Computed values

Task: estimate the DFT-HSE06 result for the tetragonal lanthanum diantimonide (100) surface in P4/nmm (4.5 Å thick film).
Answer: work function 3.7 eV

Task: estimate the DFT-r2SCAN result for the (10-10) surface of In5Sn in R32 (8.2 Å film) (remark: doubtful).
Answer: density of states within about 0.2 eV of the Fermi level 0.456 states/eV per atom

Q: What does SevenNet-l3i5 (machine-learned potential) give for the rhombohedral CoCuAl₃ (112̄0) surface in R3m (8.2 Å thick film)?
A: The surface energy is 1.1 J/m2.

Task: estimate the r2SCAN+SOC result for a neutral Rh-on-Nb antisite (8-fold site) in Nb6WRh in I4/mmm (32-atom cell).
Answer: density of states within about 0.4 eV of the Fermi level 0.762 states/eV per atom

Task: estimate the SCAN+rVV10 result for the (010) surface of BeHg5Te6 in Cm (13.5 Å film) (remark: doubtful: it includes the strain energy of another functional's geometry).
Answer: surface energy 0.2 J/m2

Task: estimate the r2SCAN+rVV10 result for trigonal MnPd₂O₆ in P3̄1m.
Answer: calculated band gap 1.2 eV

Task: estimate the PET-OMat-S (machine-learned potential) result for hafnium incorporated on the yttrium sublattice in orthorhombic Mg₂YAg in Cmcm (site fraction 1/8).
Answer: substitution energy 1.4 eV

Task: estimate the DFT-PBEsol result for a neutral oxygen monovacancy (next to 1 Mo) in orthorhombic Sr₄MoAlO₈ in Cmmm (supercell of 28 atoms) (remark: doubtful: differences from other cells or methods may come from unequal k-meshes, smearings or other settings).
Answer: largest spin moment on one atom 1.032 μB

Task: estimate the BLYP+D3(BJ) result for monoclinic K₂AuAgO₄ in Pm.
Answer: calculated widest gap near the Fermi level 0.771 eV and calculated gap between filled and empty levels 0.771 eV

Q: What does DFT-PBEsol give for germanium incorporated on the indium sublattice (site 4 of 4) in rhombohedral CdIn₄P₄S in R3m (site fraction 1/16) (remark: doubtful: the moment doesn't fit the electron count, so bands are partly filled on this k-mesh)?
A: The net spin moment of the cell is 0.555 μB and the largest spin moment on one atom is 0.073 μB.

Q: What does DFT-HSE06 give for cubic V₃Al in Pm3̄n?
A: The density of states within about 0.4 eV of the Fermi level is 0.702 states/eV per atom, the spin polarisation near the Fermi level is -44.27 % and the largest spin moment on one atom is 0.546 μB.

Q: What does DFT-r2SCAN give for a neutral silver monovacancy (next to 9 Ag, 2 Ca and 1 Zn) in triclinic CaAg₁₁Zn in P1̄ (26-atom cell, μi = μi(pure element))?
A: The formation energy is 0.8 eV.

Q: What does DFT-PBEsol give for a (100) slab of Ag₃Sn (film thickness ca. 9 Å, Miller–Bravais indices {11-20} in the hexagonal parent, Au substitution at the outermost Ag positions)?
A: The mean distance to the nearest neighbour is 2.766 Å, the height between the outermost atoms is 8.030 Å and the distance from a replaced site to the nearest atom of the rest of the film is 2.641 Å.

Q: What does DFT-r2SCAN give for a neutral nitrogen monovacancy in a sheet of GaBNP (supercell of 32 atoms) (remark: doubtful)?
A: The electron affinity is 3.7 eV.

Q: What does DFT-PBEsol give for lithium incorporated on the nickel sublattice (site 4 of 4) in tetragonal Fe₄Pt₃Ni₇ in P4/mmm (Li doping level: 14.3%)?
A: The density of states within about 0.4 eV of the Fermi level is 1.145 states/eV per atom, the spin polarisation near the Fermi level is -43.73 %, the net spin moment of the cell is 15.23 μB and the largest spin moment on one atom is 2.736 μB.

Task: estimate the DFT-HSE06 result for zinc incorporated on the aluminum sublattice (site 3 of 3) in tetragonal GaAl₅P₆ in P4̄m2 (site fraction 1/20) (remark: doubtful: it includes the strain energy of another functional's geometry).
Answer: substitution energy 2.0 eV

Task: estimate the DFT-r2SCAN result for selenium incorporated on the sulfur sublattice (site 3 of 5) in a sheet of ordered Hf₀.₆Ti₀.₄S₂ (site fraction 1/20).
Answer: ionization energy 6.4 eV

Task: estimate the optB88-vdW result for lithium incorporated on the palladium sublattice (5-fold site) in tetragonal Ca₂RhPd₃Ge₄ in P4̄m2 (Li doping level: 8.33%).
Answer: density of states within about 0.4 eV of the Fermi level 0.466 states/eV per atom

Task: estimate the DFT (LDA) result for the fluorite-type AuGa₂ (111) surface (10.5 Å thick film).
Answer: density of states within about 0.2 eV of the Fermi level 0.443 states/eV per atom

Q: What does DFT-r2SCAN give for the (010) surface of Rb2Pd3S4 in Fddd (8.0 Å film)?
A: The surface energy is 0.9 J/m2.

Q: What does r2SCAN+D3(BJ) give for a freestanding sheet of rhombohedral Hf₂TaS₃Se₃ in R3 (1L)?
A: The cleavage energy is 0.4 J/m2.

Task: estimate the DFT-HSE06 result for the monoclinic Cd₂HgTe₃ (010) surface in Cc (20.7 Å thick film).
Answer: surface energy 0.2 J/m2

Task: estimate the DFT-r2SCAN result for the ilmenite-type zinc metastannate (101̄1) surface (13.1 Å thick film).
Answer: calculated smallest direct gap 1.832 eV
In the lab, bulk ZnSnO3 (R-3) shows a band gap of 3.7 eV (powder, optical absorption).

Q: What does rVV10 give for a freestanding sheet of orthorhombic CaSn₂O₃ in Pnma (1L)?
A: The ionization energy is 5.0 eV.

Task: estimate the BEEF-vdW result for a neutral zinc antisite on the magnesium site (next to 8 Ba and 6 Mg) in tetragonal ordered BaMg₀.₇₅Zn₀.₂₅ in P4/mmm (32-atom cell, μi = μi(pure element)) (remark: doubtful: it includes the strain energy of another functional's geometry).
Answer: formation energy -0.3 eV

Q: What does DFT-HSE06 give for a neutral calcium interstitial in tetragonal Ca₆As₃O₂ in I4/mmm (supercell of 33 atoms)?
A: The density of states within about 0.4 eV of the Fermi level is 0.310 states/eV per atom.

Q: What does DFT-r2SCAN give for a neutral manganese antisite on the palladium site (site 3 of 3) in orthorhombic MnPd₅ in Amm2 (supercell of 36 atoms)?
A: The density of states within about 0.4 eV of the Fermi level is 0.973 states/eV per atom, the spin polarisation near the Fermi level is -1.09 %, the net spin moment of the cell is 5.307 μB and the largest spin moment on one atom is 4.145 μB.

Q: What does DFT-r2SCAN give for neutral oxygen in an interstitial position in L12 CrPd₃ in Pm3̄m (supercell size: 32 atoms, chemical potential limit: Cr-rich)?
A: The formation energy is -0.1 eV.

Q: What does DFT-HSE06 give for lead incorporated on the titanium sublattice (site 3 of 3) in rhombohedral Hf₂Ti₅N₇ in R3̄m (Pb doping level: 6.67%)?
A: The density of states within about 0.4 eV of the Fermi level is 0.251 states/eV per atom.

Q: What does DFT (LDA) give for trigonal NbMoSi₂C₄ in P3m1?
A: The density of states within about 0.4 eV of the Fermi level is 0.482 states/eV per atom.

Task: estimate the rev-vdW-DF2 result for phosphorus incorporated on the selenium sublattice (site 1 of 2) in 4Hb-tantalum diselenide in P6₃/mmc (site fraction 1/24).
Answer: density of states within about 0.4 eV of the Fermi level 0.546 states/eV per atom

Q: What does SOGGA give for the (11-20) surface of LaRhGa in P63/mmc (8.7 Å film)?
A: The density of states within about 0.2 eV of the Fermi level is 0.769 states/eV per atom.